DFT results

Formula & Space group & Case & Theory & Remark & Result & observed \\
\hline
TaCl₂Br₂ & No. 8 & at 3 GPa & PBE+D3(BJ) & - & cell volume per atom 23.8 Å^3/atom & - \\
TaSbSe₅ & No. 6 & at 1 GPa & PBE+D3(BJ) & - & cell volume per atom 28.5 Å^3/atom & - \\
Mg₂ZrHfO₆ & No. 123 & - & PBE & - & enthalpy of formation -2.58 eV per atom & - \\
α-Ti & No. 194 & biaxially strained by +1.5% in the (0001) plane & PBE & - & density of states within about 0.2 eV of the Fermi energy 1.104 states/eV per atom; mean Fermi velocity ⟨v_F⟩ 2.688 10⁵ m/s; energy difference ΔE with respect to the unstrained lattice 4.311 meV/atom; average in-plane stress (σ_xx + σ_yy)/2 (tensile > 0) 2.751 GPa & - \\
CsAu₃Se₂ & No. 164 & (101̄0) plane strained biaxially by -2.25%, remaining dimensions unchanged & PBEsol & - & calculated E_g (direct) 1.529 eV & - \\
Ag3Au3GaSb & R3m & - & PET-OMat-S (machine-learned potential) & - & cell volume per atom 19.0 Å^3/atom & - \\
FeNbAs₂Cl₂ & No. 187 & spin polarization neglected & PBE+D3(BJ) & - & density of states within about 0.4 eV of the Fermi energy 0.558 states/eV per atom; energy relative to the ferromagnetically initialized state 6.17 meV per Fe atom & - \\
WReTe₄ & No. 187 & at 1.5 GPa & rev-vdW-DF2 & - & density of states within about 0.2 eV of the Fermi energy 0.608 states/eV per atom & - \\
TiTaNbC₃ & No. 164 & P3̄m1 atomic arrangement with 0% mixed pairs & PBEsol & - & enthalpy of formation -0.76 eV per atom & - \\
zinc-blende CdTe & No. 216 & under uniaxial strain of -1.2% in the [110] direction & PET-OMat-S+D3(BJ) (machine-learned potential) & - & cell volume per atom 34.6 Å^3/atom & unstrained CdTe (F-43m): volume = 34.01 Å³/atom (diffraction) \\
KVF₅ & No. 26 & - & PBE+U & - & maximum spin magnetic moment on a single atom 0.990 μB & - \\
Cs₄Au₆S₅ & No. 157 & +1.5% strain along the [0001] axis, no transverse cell relaxation & HSE06@PBE & - & calculated E_g (direct) 3.172 eV & - \\
HfWO₅ & No. 107 & - & HSE06@PBE & - & calculated VBM–CBM gap 3.28 eV & - \\
2H-SiC & No. 186 & initially wurtzite & optB88-vdW & doubtful: it includes the strain energy of another functional's geometry & relative total energy (R3m phase taken as zero) 4.92 meV/atom & - \\
AgNO₃ & No. 161 & under uniaxial strain of +1% in the [0001] direction & PBEsol & - & energy difference ΔE with respect to the unstrained lattice -0.002 meV/atom; axial stress under uniaxial loading (tensile positive) 0.188 GPa & - \\
ZnS & No. 194 & - & HSE03 & - & calculated E_g (direct) 2.551 eV & ZnS (sphalerite, F-43m): band gap = 3.67 eV \\
Mn₂Fe₃O₈ & No. 64 & - & r2SCAN & - & net spin moment 0.61 Bohr magnetons per atom & - \\
ordered Zr₀.₂₅Ti₀.₇₅O₂ & No. 115 & biaxially strained by -1.2% in the (110) plane & rev-vdW-DF2 & - & m_e* 0.63 m_e & - \\
TiMoRu₃Co₃ & No. 6 & - & LDA & - & density of states within about 0.2 eV of the Fermi energy 1.209 states/eV per atom & - \\
MgHg₄Se₂Te₃ & No. 119 & - & LDA & doubtful: it includes the strain energy of another functional's geometry & enthalpy of formation -0.35 eV per atom & - \\
Nb₂O₅ & No. 55 & - & HSE06@PBE & - & calculated VBM–CBM gap 4.43 eV & Nb2O5 (phase not stated): band gap = 3.48 eV \\
SnSi3 & R3m & - & SevenNet-0 (machine-learned potential) & - & lowest zone-centre optic mode frequency (negative when imaginary) 93.22 cm^-1 & - \\
LaYTe6 & Amm2 & +0.8% biaxial strain in the (001) plane & PBE & - & calculated VBM–CBM gap 0.00 eV & - \\
ScGaAlN3 & Imm2 & - & HSE06 & - & calculated E_g (direct) 3.334 eV & - \\
GeTe & - & sheet & LAK & - & work function 4.40 eV & - \\
Ni₂PtCuAl₂ & No. 115 & - & TPSS & - & density of states within about 0.2 eV of the Fermi energy 0.608 states/eV per atom & - \\
BiSb₃SeTe₅ & No. 44 & biaxially strained by +1.5% in the (001) plane & PBEsol & - & lattice parameter along the a axis 4.432 Å; b-axis lattice constant 6.341 Å; c 21.79 Å; crystallographic density D_x 7.004 g cm⁻³; average nearest-neighbour interatomic distance 3.052 Å; minimum first-shell distance around Bi 3.116 Å & - \\
TaTiSi₂ & No. 65 & using the ZrTiSi₂ cell parameters & LDA & doubtful & mean Fermi velocity ⟨v_F⟩ 4.125 10⁵ m/s & - \\
Sr₂TiMnO₆ & No. 123 & - & PBE & not the ground state; doubtful & density of states within about 0.2 eV of the Fermi energy 0.087 states/eV per atom; spin polarization ratio near the Fermi energy 89.38 % & - \\
Sb₂Te₃ & No. 166 & biaxially strained by +3% in the (0001) plane & PET-MAD-S 1.6+D3(BJ) (machine-learned potential) & - & energy difference ΔE with respect to the unstrained lattice 9.842 meV/atom; average in-plane stress (σ_xx + σ_yy)/2 (tensile > 0) 1.521 GPa & - \\
ordered Zr₀.₄Ti₀.₆N & No. 139 & - & PBEsol & - & density of states within about 0.2 eV of the Fermi energy 0.412 states/eV per atom & - \\
In₃SbBi₂ & No. 156 & - & PW91+SOC & doubtful & density of states within about 0.2 eV of the Fermi energy 0.087 states/eV per atom & - \\